Simulation summary

r2SCAN run on HfCuGeSi (space group P4/nmm), V_{Ge}⁰, supercell size: 32 atoms, reference: pure elements finished: formation energy = 1.42 eV
HSE06 run on orthorhombic BeSiN2 (space group Pna21), (010) surface, 14.4 Å film finished: calculated smallest direct gap = 5.043 eV
HISS run on Co₂HfSi₂ (space group I4/mmm), Ir_{Hf}, 20% Ir-doped finished: density of states within about 0.4 eV of the Fermi level = 0.274 states/eV per atom
r2SCAN run on ordered In₀.₇₅Ga₀.₂₅As (11-20) (space group P3m1), slab thickness = 10.5 Å finished: ionization energy = 5.23 eV
r²SCAN+rVV10 run on Ta₂Nb₂CrN₅ (1 1 0) (space group I4mm), slab thickness = 4.3 Å (remark: not the ground state) finished: net magnetic moment = 0.23 μB/atom
PBEsol run on LuBiO3 (space group Pnma), Ti substituting for Bi, 25% Ti finished: net spin moment of the cell = 1 μB, largest spin moment on one atom = 0.134 μB
r2SCAN run on post-perovskite magnesium metagermanate, Si_{Mg}, 1-in-6 replacement finished: calculated widest gap near the Fermi level = 2.148 eV, calculated gap between filled and empty levels = 1.035 eV; vs experiment: undoped MgGeO3 (Pbca): optical gap 5.68 eV (polycrystal, 295 K, diffuse reflectance)
r²SCAN+rVV10 run on Sc₂Co₂Si (space group C2/c) (remark: doubtful: it includes the strain energy of another functional's geometry) finished: formation energy = -0.53 eV/atom